hybrid DFT (HSE06) gives monoclinic Ag2CdSnSe3S (Pc, monoclinic) (temperature: 300) a largest principal value of the lattice thermal conductivity tensor at room temperature (HSE06, phonon BTE) of 1.11 W/m·K, a HSE06-BTE average κ_lat at room temperature with no isotope scattering of 1.01 W/m·K, a fraction of the scattering of heat-carrying phonons arising from four-phonon (4ph) processes in an HSE06 Boltzmann transport calculation at room temperature of 28.4 %, a Λ50 at room temperature (phonon BTE, HSE06) of 83.9 nm, an a-axis lattice thermal conductivity at room temperature (BTE, HSE06) of 0.94 W/m·K and a bb component of the lattice thermal conductivity tensor at room temperature (BTE with HSE06 force constants) of 0.96 W/m·K. DFT (r2SCAN) predicts that rhombohedral Ti4C3Bi (R-3m, rhombohedral) has a r.m.s. velocity on the Fermi surface of 3.99 10⁵ m/s, an ωp (E ∥ a) of 4.43 eV, a plasma frequency ωp along b of 4.43 eV and a plasma frequency along the c axis of 1.89 eV. r²SCAN+rVV10 gives CdBiAs (R3m) a formation enthalpy of 0.1 eV per atom. r²SCAN+rVV10 predicts that rhombohedral GdBiTe3 (R3m, rhombohedral) has a formation enthalpy of -0.9 eV per atom. G0W0 with the Bethe-Salpeter equation (from r²SCAN) gives β-NaFeO2-type lithium thiogallate a computed G0W0+BSE optical gap of 4.64 eV, a lowest G₀W₀-BSE excitation energy at Q = 0 of 4.64 eV and a computed exciton binding energy included in the optical gap of 0.26 eV. In the lab, it shows a band gap of 4.15 eV (orthorhombic Pna21, single crystal, optical absorption). phonons alone in r²SCAN, at 300 K predicts that orthorhombic LaAg10Zn2 (Fmmm, orthorhombic) has an electron MFP at room temperature (r²SCAN, incl. SOC correction if any) of 8.6 nm and a phonon-limited electrical resistivity at room temperature (r2SCAN, including any spin-orbit correction) of 19.85 micro-ohm cm. Meep, on r²SCAN with the gap of HSE06 gives rhombohedral CdAl4As4Se (R3m, rhombohedral) a wire-grid extinction ratio (ER) at λ = 193 nm of 22.2 dB and a WGP transmission T (λ = 193 nm) of 34 %. hybrid DFT (HSE06) predicts that chalcopyrite AgInSe2 (I-42d) has a computed Eg of 0.9 eV. Measurements on it find a band gap of 1.24 eV (chalcopyrite). Boltzmann equation in r²SCAN gives trigonal SrMg2N2 (P-3m1, trigonal) a ratio of coherence conductivity κc to total lattice thermal conductivity κL at room temperature (BTE with the r2SCAN functional) of 1.80 %, a κL,max/κL,min at room temperature (r2SCAN, BTE) of 1.51, a lattice thermal conductivity along the least conductive direction at room temperature (BTE, r2SCAN) of 7.98 W/m·K, a ⟨Γ/ω⟩ (phonon BTE, r2SCAN, 300 K) of 1.65 % and a lattice thermal conductivity (κxx + κyy + κzz)/3 at room temperature in r2SCAN of 10.71 W/m·K. the Boltzmann equation for a metal (on r²SCAN's electron-phonon coupling, with PBEsol's spin-orbit correction) predicts that orthorhombic ordered Hf0.25Ti0.75N (Cmmm, orthorhombic) has an electron MFP at room temperature (r²SCAN, incl. SOC correction if any) of 3.2 nm, a resistivity due to electron-phonon scattering at room temperature of 23.17 micro-ohm cm, an electrical resistivity of a square nanowire 8 nm wide at room temperature (r2SCAN, with any SOC correction) of 27.3 micro-ohm cm, a Drude relaxation time at room temperature (r2SCAN, with any spin-orbit correction) of 4.4 fs, a ratio of worst-direction to best-direction resistivity in r2SCAN, after any SOC correction of 1.11 and a minimum over directions of the phonon-limited resistivity ρ at room temperature (r2SCAN, with SOC correction if any) of 22.32 micro-ohm cm. AMSET without the carriers' screening of phonons (r²SCAN's bands fitted to HSE06's, with spin-orbit coupling) gives monoclinic MgBe2Te3 (Cc, monoclinic) an AMSET electron drift mobility at T = 900 K of 34 cm2/V·s, a (S²σ)_max (n-type, T = 900 K, AMSET) of 17.8 μW/(cm K²), a Seebeck coefficient calculated with AMSET at 900 K and an electron concentration of 10¹⁹ cm⁻³ of -373 μV K⁻¹, a maximum n-type thermoelectric figure of merit at 900 K for an assumed κL of 0.81, an electron mobility μe at 900 K along the second-highest-mobility axis (AMSET) of 36 cm2/V·s and a polar optical phonon scattering rate of electrons in the pure crystal at 900 K of 110.8 per ps. hybrid DFT (HSE06) gives rhombohedral MnSnF6 (R-3, rhombohedral) (remark: the magnetic order is undecided) a maximum local magnetic moment of 4.29 μB and a saturation magnetization of 0.00 T.